[r2SCAN] ZrCdCs2Se4 (space group Fddd): ΔEf = -1.39 eV/atom
[r2SCAN+D4] GaGe2Te (space group R3m): ΔEf = -0.21 eV/atom
[r2SCAN] InYS2 (space group R-3m): ΔEf = -1.63 eV/atom
[PBE] La2CaSi (space group Pnma): ΔEf = -0.31 eV/atom
[PBE] KPo (space group P63/mmc): ΔEf = -0.72 eV/atom
[r2SCAN+D4] BiSeCl (bismuth selenochloride) (space group C2/m): ΔEf = -0.78 eV/atom
[LDA] Mg2Cu (space group Pnma): ΔEf = -0.04 eV/atom; vs experimental value: Mg2Cu (Fddd): formation enthalpy = -28.65 kJ/mol (calorimetry)
[PBEsol] CuPSe3 (space group R-3): ΔEf = -0.08 eV/atom
[r2SCAN] GaPO4 (gallium orthophosphate) (space group Cc): ΔEf = -2.30 eV/atom; vs experimental value: GaPO4 (trigonal, P3121): formation enthalpy = -1413 kJ/mol
[vdW-DF3-opt2] PbGe4S5 (space group Amm2): ΔEf = -0.34 eV/atom
[r2SCAN+rVV10] AcTlTe2 (space group I4_1/amd): ΔEf = -1.31 eV/atom
[PBEsol] Ti2CdC (space group P63/mmc): ΔEf = -0.60 eV/atom
[r2SCAN] InOF (indium oxyfluoride) (space group Fddd): ΔEf = -2.30 eV/atom
[r2SCAN+D4] UCu2O2Cl4 (space group I4/m): ΔEf = -1.65 eV/atom
[PBEsol] Sr2AlSiC6 (space group P-6m2): ΔEf = -0.23 eV/atom
[r2SCAN] TaBiOF6 (space group P2_1): ΔEf = -3.04 eV/atom
[r2SCAN] NiLi2N (space group P6/mmm): ΔEf = -0.38 eV/atom
[r2SCAN] AuCsS (space group Cmcm): ΔEf = -0.91 eV/atom
[r2SCAN] Hg2Th (space group P6_3/mmc): ΔEf = -0.36 eV/atom
[r2SCAN+rVV10] Hg2CsI5 (space group I4/mcm): ΔEf = -0.65 eV/atom
[r2SCAN] AcS3 (space group P6_3/m), NSP calculation: ΔEf = -1.17 eV/atom
[r2SCAN] Au3Pt2La (space group P6/mmm): ΔEf = -0.63 eV/atom
[r2SCAN] MnBaS3 (space group P6_3/mmc): ΔEf = -1.48 eV/atom
[r2SCAN+rVV10] Rb2B2Se7 (space group C2/c): ΔEf = -0.62 eV/atom
[r2SCANh] InAlSiO4 (space group P21/c): ΔEf = -2.69 eV/atom
[r2SCAN] W-phase Zn2MgY: ΔEf = -0.36 eV/atom
[r2SCAN+rVV10] Cs2ZrTe2S (space group Cmc21): ΔEf = -1.40 eV/atom
[r2SCAN+rVV10] BaCaO4 (space group C2/m): ΔEf = -2.13 eV/atom
[PBE] LiMgPd (space group Pnma): ΔEf = -0.49 eV/atom
[r2SCAN] SrIF (strontium fluoroiodide) (space group P4/nmm): ΔEf = -3.15 eV/atom
[rev-vdW-DF2] TaI2OF5 (space group Cm): ΔEf = -2.15 eV/atom
[r2SCAN+rVV10] TcLiO2F4 (space group P-42_1m): ΔEf = -2.27 eV/atom